{"formula": "InLi2Sn", "sg": "Fm-3m", "case": "at 8 GPa", "xc": "PET-OMAD-S (machine-learned potential)", "volume per atom [Å3/atom]": 16.3}
{"formula": "cubic CoGe", "case": "at 10 GPa", "xc": "DFT-PBE", "volume per atom [Å3/atom]": 11.8}
{"formula": "cubic H3La", "xc": "revPBE", "remark": "without LO-TO splitting", "top zone-centre optical mode [cm⁻¹]": 934}
{"formula": "cubic perovskite KMgF3", "sg": "Pm-3m", "case": "-0.5% biaxial strain in the (110) plane", "xc": "DFT (LDA)", "calculated Eg (direct) [eV]": 6.989}
{"formula": "As5In6Sb", "sg": "P3m1", "case": "-3% biaxial strain in the (11-20) plane", "xc": "DFT-PBEsol", "lattice strain perpendicular to the (11-20) planes [%]": 2.467}
{"formula": "B2C2HgLi", "sg": "P-3m1", "xc": "PBE+D3", "calculated energy band gap [eV]": 0.00}
{"formula": "KBBF (BBe2F2KO3)", "case": "-1.5% biaxial strain in the (0001) plane", "xc": "DFT-PBE", "E_strain [meV atom⁻¹]": 4.787, "mean in-plane normal stress in the tension-positive convention [GPa]": -3.925}
{"formula": "Ba4O12TaZr3", "sg": "Im-3m", "xc": "MACE-MPA-0 (machine-learned potential)", "volume per atom [Å3/atom]": 15.1}
{"formula": "HfO6RuSn2", "sg": "Fm-3m", "xc": "DFT-PBEsol", "remark": "doubtful", "density of electronic states g(E) within roughly 0.2 eV on either side of the Fermi level [states/eV per atom]": 0.322, "max. atomic spin moment ms [μ_B]": 1.335}
{"formula": "AlCNbTi", "sg": "P-3m1", "case": "+2.4% uniaxial strain along [0001]", "xc": "SCAN", "density of electronic states g(E) within roughly 0.2 eV on either side of the Fermi level [states/eV per atom]": 0.284}
{"formula": "Ba2O6TiZr", "sg": "P4/mmm", "case": "-1.5% uniaxial strain along [001]", "xc": "DFT (LDA)", "calculated energy band gap [eV]": 1.80, "measured": "unstrained Ba2O6TiZr (alloy, Pm-3m): band gap 3.3 eV (diffuse reflectance)"}
{"formula": "Ag2IInN2", "sg": "I-4m2", "case": "+1.5% biaxial strain in the (001) plane, other dimensions held", "xc": "vdW-DF-C09", "density of electronic states g(E) within roughly 0.2 eV on either side of the Fermi level [states/eV per atom]": 0.360, "E_strain [meV atom⁻¹]": 6.826, "mean in-plane normal stress in the tension-positive convention [GPa]": 3.882}
{"formula": "HfZr3O8", "sg": "I-42m", "case": "+0.5% uniaxial strain along [001]", "xc": "DFT-PBE", "mean transverse strain ε_trans [%]": -0.048}
{"formula": "TiMoN2", "sg": "P4/mmm", "xc": "MACE-MPA-0 (machine-learned potential)", "GH [GPa]": 79.70, "E_VRH [GPa]": 218.4, "C11 [GPa]": 402.0, "C12 [GPa]": 305.8, "C13 [GPa]": 143.0, "C33 [GPa]": 534.5}
{"formula": "Zn3As2", "sg": "P42/nmc", "case": "on the lattice of Zn3P2", "xc": "DFT-PBE", "remark": "without LO-TO splitting", "top zone-centre optical mode [cm⁻¹]": 260, "measured": "Zn3As2 (P42/nmc): highest zone-centre phonon 254.5 cm⁻¹ (nanostructure, film, 12 K, micro-Raman)"}
{"formula": "RhRu9", "sg": "P-6m2", "case": "-3% biaxial strain in the (0001) plane", "xc": "DFT (r2SCAN)", "lattice parameter along the a axis [angstrom]": 2.626, "cell parameter along the c axis [angstrom]": 21.75, "calculated density [g/cm³]": 12.95, "mean nearest-neighbour (NN) spacing [angstrom]": 2.623, "shortest Ru–neighbor distance in the first coordination shell [angstrom]": 2.619, "longest Ru–neighbour distance in the first coordination sphere [angstrom]": 2.690}